Calculated properties

lead metavanadate in #62, +3.6% shear strain between [001] and [010] by HSE -> computed smallest valence-to-conduction band gap at the same k-point 3.254 eV [experiment: unstrained PbV2O6 (Pnma): band gap 2.6 eV]
B4 Ce1 Co6 Y1 in #191, -1.5% biaxial strain in the (0001) plane by GGA-PBEsol -> lattice constant a 4.881 Å, c lattice constant 6.071 Å, mass density 8.296 g cm⁻³, mean NN distance 2.195 Å, minimum first-shell distance around Y 2.818 Å, longest Y bond length in the first coordination shell 3.036 Å
C5 Nb1 Si4 in #119 by GFN1-xTB (tight binding) (remark: without LO-TO splitting) -> highest optical phonon frequency at Γ 755 cm-1
HfO2 in P42/nmc, +2% biaxial strain in the (110) plane by CHGNet 0.3.0+D3(BJ) (machine-learned potential) -> strain-induced change in total energy 10.45 meV atom⁻¹, average in-plane stress (σ<sub>xx</sub> + σ<sub>yy</sub>)/2 (tensile > 0) 7.604 GPa
ordered InP<sub>0.5</sub>As<sub>0.5</sub> in #156, +2% biaxial strain in the (0001) plane by PET-OMat-S+D3(BJ) (machine-learned potential) -> lowest q = 0 optical phonon frequency ν<sub>opt</sub> (minus sign if imaginary) 29.78 cm-1
ordered Mg<sub>0.5</sub>Zn<sub>0.5</sub>O in #156 by GGA-PBE -> average electron effective mass 0.25 m₀
Hf1 N5 Nb2 Zr2 in #160, -1.6% biaxial strain in the (0001) plane by revTPSS -> average DOS within approximately ±0.2 eV of the Fermi level 0.335 states/eV per atom
C2 Mo1 Si1 in #156 by r²SCAN -> average DOS within approximately ±0.2 eV of the Fermi level 0.414 states/eV per atom
ordered SnS<sub>0.5</sub>Se<sub>0.5</sub> in #123, -1.6% uniaxial strain along [100] by WC -> strain-induced change in total energy 1.243 meV atom⁻¹, uniaxial stress (tension positive) -0.803 GPa
Al1 As1 In1 Sb1 in #6, on the lattice of GaAlAsSb by GGA-PBEsol -> mean NN distance 2.494 Å, mean In-site bond distance (CN = 4) 2.631 Å
Mo4 Ni1 P1 in #124 by GGA-PBE -> net magnetic moment μ 0.0 μB/atom
Ge1 Pb1 in #216 by GGA-PBE (remark: without LO-TO splitting) -> highest optical phonon frequency at Γ 172 cm-1
Ga1 N3 Sc2 in #71 by LAK -> computed band gap 1.5 eV
C1 In1 Mn3 in #221, spins alternating (111) planes by r²SCAN -> net magnetic moment μ 0.0 μB/atom
Al1 Au3 In1 La1 in #10 by PET-OMat-S (machine-learned potential) -> bulk modulus B<sub>0</sub> 89 GPa
tetragonal lead titanate, -3.6% biaxial strain in the (110) plane by PET-MAD-S 1.6 (machine-learned potential) (remark: doubtful: it relaxed to a cell whose proportions differ from the given one's by over 8%) -> average volume per atom 12 Å^3/atom [experiment: unstrained PbTiO3 (P4mm): volume 12.66 Å³/atom (90 K, diffraction)]
Hf1 Nb1 O6 Sr2 in #123, at 9 GPa by PET-OMat-S (machine-learned potential) -> average volume per atom 13 Å^3/atom
O6 Pb1 Sr2 Ti1 in #99 by SevenNet-0 (machine-learned potential) (remark: doubtful: it relaxed to a cell whose proportions differ from the given one's by over 8%) -> elastic stiffness c44 27.81 GPa
Ba1 Hf1 O6 Sr1 Ti1 in #216, -1.5% biaxial strain in the (001) plane by GW (G0W0 from PBE) -> computed smallest valence-to-conduction band gap at the same k-point 4.055 eV
Mn1 O9 Sr3 Ti2 in #194 by PBE+U -> maximum spin magnetic moment on a single atom 3.020 μ_B
Cl6 Mn1 Ti1, sheet, -2.4% biaxial strain in its plane by GGA-PBEsol -> mean NN distance 2.355 Å, vertical distance between the top and bottom atoms 2.758 Å, minimum first-shell distance around Ti 2.342 Å, longest Ti bond length in the first coordination shell 2.342 Å
Pt1 S2 Se2 Sn1, sheet by PBE0@PBE (remark: doubtful) -> electron affinity 4.0 eV
TiSiO4 in Pmma, +2.25% biaxial strain in the (001) plane by PET-OMat-S (machine-learned potential) -> strain-induced change in total energy 5.698 meV atom⁻¹, average in-plane stress (σ<sub>xx</sub> + σ<sub>yy</sub>)/2 (tensile > 0) 1.952 GPa
Pb1 Sb2 Te4 in #119 by GGA-PBE -> mass density 6.473 g cm⁻³, mean NN distance 3.071 Å, lattice constant a 6.260 Å, c lattice constant 12.59 Å, mean Sb-site bond distance (CN = 6) 3.108 Å